Q: What does r2SCAN meta-GGA give for orthorhombic SnInAgCuNi₂ (Amm2)?
A: The mean Sn–neighbor distance (6 nearest neighbors) is 2.600 Å.

Task: estimate the r2SCAN meta-GGA result for La6SbBi5 (C2/m).
Answer: density of states within about 0.4 eV of the Fermi energy 0.131 states/eV per atom

Task: estimate the HSE12s result for the (001) surface of orthorhombic SnSrO₃ (Pnma) (5.7 Å thick layer).
Answer: calculated Eg 3.84 eV
In the lab, bulk SnSrO3 (Pnma) shows a band gap of 3.9 eV (powder, 295 K, UV-Vis-NIR reflectance).

Q: What does mBEEF give for As substituting for Se (3-fold site) in BiSb5Se2Te7 (P3m1) (1 in 6) (remark: doubtful: it includes the strain energy of another functional's geometry)?
A: The substitution energy is 0.97 eV.

Task: estimate the DFT-LDA result for the point defect Ga_Pb in cubic Pb₂K₂O₃ (I2₁3) (1 out of 8).
Answer: calculated largest Eg near the Fermi energy 0.510 eV and calculated HOMO-LUMO energy gap ΔEHL 0.000 eV

Q: What does DFT-LDA give for rhombohedral AlGa₃N₂P₂ (R3m) (remark: doubtful: it includes the strain energy of another functional's geometry)?
A: The formation energy from the elements is -0.44 eV atom⁻¹.

Task: estimate the HSE03+SOC result for the (001) surface of cubic NbSeI (F-43m) (10.7 Å thick layer).
Answer: calculated minimum direct band gap 0.954 eV

Task: estimate the HSEsol result for orthorhombic IrYSi (Pnma).
Answer: density of states within about 0.4 eV of the Fermi energy 0.264 states/eV per atom

Task: estimate the N12 result for the (100) surface of RhGeTe (Pbca) (9.5 Å film).
Answer: CBM depth below vacuum 4.41 eV

Q: What does DFT (PBEsol) give for the neutral point defect V_Ir in tetragonal Ir₂CaSiGe (I4mm) (25-site supercell, all Δμ = 0 relative to the elemental phases)?
A: The E_form is 1.96 eV.

Task: estimate the DFT (PBEsol) result for the neutral point defect Vac_Si (site 4 of 6) in monoclinic Pt₄MoVSi₆ (Pm) (24-site supercell, all Δμ = 0 relative to the elemental phases).
Answer: E_form 3.06 eV

Q: What does r2SCAN meta-GGA give for orthorhombic TaLi₂O₃ (Fddd)?
A: The unit cell dimension a is 6.142 Å, the lattice constant b is 8.515 Å and the c lattice constant is 17.51 Å.

Task: estimate the PET-MAD-S 1.6 (machine-learned potential) result for orthorhombic Sn₃CuAu₂ (Cmcm).
Answer: formation energy from the elements -0.05 eV atom⁻¹

Task: estimate the rVV10 result for the neutral point defect V_F (site 6 of 6) in triclinic AuSb₂F₁₂ (P-1) (periodic cell with 30 atoms) (remark: doubtful: the average over energy may be far from the value at the Fermi level itself, and can even change the other way).
Answer: density of states within about 0.4 eV of the Fermi energy 0.197 states/eV per atom

Task: estimate the r²SCAN-L result for tetragonal SnNiHf₄ (P4/mcc).
Answer: density of states within about 0.4 eV of the Fermi energy 1.070 states/eV per atom

Q: What does EAM (force field) give for monoclinic Ni₁₀PtPdFe₄ (P2/m)?
A: The aggregate shear-wave velocity VS is 2.472 km/s and the Debye temperature from elastic wave velocities is 366.1 K.

Q: What does DFT (PBEsol) give for the (110) surface of tetragonal Ni₂Fe₃Mn (P4mm) (6.0 Å thick layer)?
A: The E_surf is 2.36 J/m².

Q: What does r2SCAN meta-GGA give for the (001) surface of monoclinic ZrTe₂ (C2/m) (14.5 Å thick layer)?
A: The calculated Eg is 0.00 eV.

Task: estimate the DFT (PBEsol) result for orthorhombic Zn₂Er (Imma).
Answer: density of states within about 0.2 eV of the Fermi energy 2.823 states/eV per atom, spin polarization ratio near the Fermi energy -76.52 % and highest spin magnetic moment among all atomic sites 2.472 μ_B

Q: What does r²SCAN+SOC give for a neutral Mo vacancy (site 3 of 4) in TaMo15 (Pm-3m) (32-atom cell, Ta-rich) (remark: doubtful: it includes the strain energy of another functional's geometry)?
A: The E_form is 3.47 eV.

Q: What does v2-sregTM give for the (100) surface of MgLaGa2Al (I-4m2) (8.6 Å film)?
A: The work function φ is 3.93 eV.

Q: What does optB88-vdW give for MgRu2Sn2 (P4/mbm)?
A: The density of states within about 0.2 eV of the Fermi energy is 0.403 states/eV per atom.

Q: What does PET-OMat-S (machine-learned potential) give for trigonal Ni₃PdPt₂ (P3m1)?
A: The elastic tensor component C44 is 63.25 GPa, the Hill-averaged Poisson ratio is 0.333, the polycrystalline longitudinal elastic wave velocity vl is 4.699 km/s, the aggregate shear-wave velocity VS is 2.352 km/s and the Debye temperature from elastic wave velocities is 330.4 K.

Task: estimate the HSE06 hybrid DFT result for a neutral La vacancy in La2CrGa6 (Fm-3m) (36-atom cell) (remark: not the ground state).
Answer: density of states within about 0.4 eV of the Fermi energy 0.377 states/eV per atom and spin polarization ratio near the Fermi energy -9.08 %

Q: What does SevenNet-l3i5 (machine-learned potential) give for the neutral point defect Zr_Ni (5-fold site) in tetragonal Ni₃PtZr₂Si₄ (P-4m2) (40-site supercell, all Δμ = 0 relative to the elemental phases)?
A: The E_form is 2.66 eV.

Q: What does HSE06 hybrid DFT give for the point defect Si_C (next to 6 Ti) in rhombohedral Ti₂WZr₂C₅ (R-3m) (1 out of 20)?
A: The density of states within about 0.4 eV of the Fermi energy is 0.182 states/eV per atom.

Q: What does DFT (PBEsol) give for a neutral O interstitial in Fr2NaFeCl6 (Fm-3m) (30-atom cell, from the pure elements)?
A: The E_form is 2.89 eV.

Task: estimate the r²SCAN+rVV10 result for the (110) surface of cubic Co₂NbMg (Fm-3m) (6.3 Å thick layer).
Answer: density of states within about 0.2 eV of the Fermi energy 0.712 states/eV per atom, spin polarization ratio near the Fermi energy -23.21 % and highest spin magnetic moment among all atomic sites 1.375 μ_B

Q: What does r2SCAN meta-GGA give for Cu substituting for Rh in LaRhNiAl2 (Cmme) (1 in 6)?
A: The density of states within about 0.4 eV of the Fermi energy is 0.639 states/eV per atom.

Task: estimate the DFT (PBEsol) result for the (100) surface of tetragonal Sn₄CdTe₅ (I4) (9.8 Å thick layer).
Answer: CBM depth below vacuum 4.06 eV

Task: estimate the HSE06 hybrid DFT result for the (110) surface of Co3PdNi2 (P4/mmm) (5.3 Å film) (remark: doubtful: the cells may be in different spin or electronic states, so their differences needn't come from the stated change).
Answer: total magnetic moment per atom 1.41 μ_B/atom

Q: What does optB88-vdW give for Ba4Rh2AgAuN2 (I4/mmm)?
A: The Debye temperature from elastic wave velocities is 232.3 K.